Calculated properties

Calculations on MnFe2 in P-3m1 (+0.75% biaxial strain in the (10-10) plane) with MEAM (force field) yield a total energy per atom referenced to zero strain of 1.266 meV per atom and a mean in-plane stress (negative in compression) of 2.254 GPa.
Calculations on InScO₃ in P3m1 (+2.4% biaxial strain in the (11-20) plane) with r²SCAN yield a total energy per atom referenced to zero strain of 7.995 meV per atom and a mean in-plane stress (negative in compression) of 4.712 GPa.
Calculations on Mg₂SnHfO₆ in R3 with GGA-PBEsol yield a density of 6.431 g/cm3, an average distance from each atom to its closest neighbor of 2.040 Å, a cell length a of 5.286 Å, a cell parameter along the c axis of 14.14 Å and a ⟨d⟩ from the Hf site to its 6 NNs of 2.101 Å.
Calculations on ordered W₀.₅Mo₀.₅Si₂ in Cmmm with GGA-PBEsol (remark: without LO-TO splitting) yield an ω_max(Γ) of 449 cm^-1.
With GGA-PBE, we obtain for ordered In₀.₅Ga₀.₅As₀.₅Sb₀.₅ in Pmm2 (on the lattice of InAlAsSb) an average distance from each atom to its closest neighbor of 2.621 Å and a ⟨d⟩ from the Ga site to its 4 NNs of 2.618 Å.
Calculations on ordered Hf₀.₂₅Zr₀.₅Ti₀.₂₅O₂ in Pm (-1.5% biaxial strain in the (100) plane) with GGA-PBEsol (remark: doubtful) yield a me* of 3.19 m_0.
With SCAN, we obtain for TlAlBi₂ in P4/mmm a formation energy of 0.26 eV atom⁻¹.
With GGA-PBEsol, we obtain for MgZn3O4 in Amm2 a cell length a of 3.264 Å, a lattice parameter b of 7.797 Å, a cell parameter along the c axis of 7.791 Å, a density of 4.765 g/cm3, an average distance from each atom to its closest neighbor of 1.944 Å and a shortest Mg–neighbor distance in the first coordination shell of 1.942 Å.
With PET-OMat-S (machine-learned potential), we obtain for ordered Rb₀.₅Li₀.₅TaO₃ in Fm3̄m (at 2.5 GPa) a bulk modulus B0 of 200 GPa.
With MACE-MPA-0 (machine-learned potential), we obtain for TiTaAl4 in Imma (remark: without LO-TO splitting) an ω_max(Γ) of 341 cm^-1.
Calculations on Co₂NiCu₂Al₅ in P4mm with SevenNet-l3i5 (machine-learned potential) yield a V/N of 12.6 Å3/atom.
Calculations on CuZnAlAs₂ in Pmmm with SevenNet-l3i5 (machine-learned potential) yield a frequency of the lowest Γ-point optical mode (negative values denote imaginary frequencies) of 40.16 cm^-1.
Calculations on SnSi2Ge3 in Cm (Cm order) with PET-OMat-S (machine-learned potential) yield a bulk modulus B0 of 60 GPa.
Calculations on Mn₂PI in R3̄m with PET-OMat-S (machine-learned potential) yield a V/N of 18.8 Å3/atom.
With DFT-LDA, we obtain for TaWS2Se2 in P3m1 (-1.5% biaxial strain in the (0001) plane) a density of states within about 0.2 eV of the Fermi energy of 0.440 states/eV per atom.
Calculations on KAs₄O₆I in P6/mmm (+1.5% biaxial strain in the (0001) plane, other dimensions held) with GGA-PBE yield a hole effective mass (harmonic mean over directions) of 1.186 m_0, a total energy per atom referenced to zero strain of 4.233 meV per atom and a mean in-plane stress (negative in compression) of 2.385 GPa.
With GGA-PBEsol, we obtain for ordered Sc₀.₅In₀.₅N in C2/m (remark: doubtful) a hole effective mass (harmonic mean over directions) of 0.708 m_0.
Calculations on TiN in P6₃/mmc with r²SCAN yield a density of 4.618 g/cm3, an average distance from each atom to its closest neighbor of 2.016 Å, a cell length a of 3.491 Å, a cell parameter along the c axis of 4.215 Å and a ⟨d⟩ from the Ti site to its 4 NNs of 2.039 Å. As measured, TiN (cubic, Fm-3m) has a density of 5.44 g/cm³ (theoretical (X-ray) density).
With PBE+D2, we obtain for TiS2 in P-3m1 a density of states within about 0.2 eV of the Fermi energy of 0.138 states/eV per atom.
Calculations on Mg₂MoN₂F in P6̄m2 with DFT-LDA yield a V/N of 11.2 Å3/atom.
With r²SCAN, we obtain for MnCo₃Fe₈O₁₆ in P4̄m2 a highest spin magnetic moment among all atomic sites of 4.280 μ_B.
Calculations on TiCo6Ge6 in P6/mmm with GGA-PBEsol yield a V/N of 12.5 Å3/atom.
With GFN1-xTB (tight binding), we obtain for wurtzite Si₀.₅Ge₀.₅ in P6₃mc (+1.2% uniaxial strain along [11-20]) a total energy per atom referenced to zero strain of 1.095 meV per atom and a uniaxial stress (tension positive) of 1.249 GPa.
Calculations on ordered Ga₀.₇₅Al₀.₂₅N in Pm with GGA-PBE yield a calculated min. direct gap of 2.418 eV. As measured, Ga0.75Al0.25N (alloy, P63mc) has a band gap of 3.95 eV (film, 106 nm, 300 K, spectroscopic ellipsometry).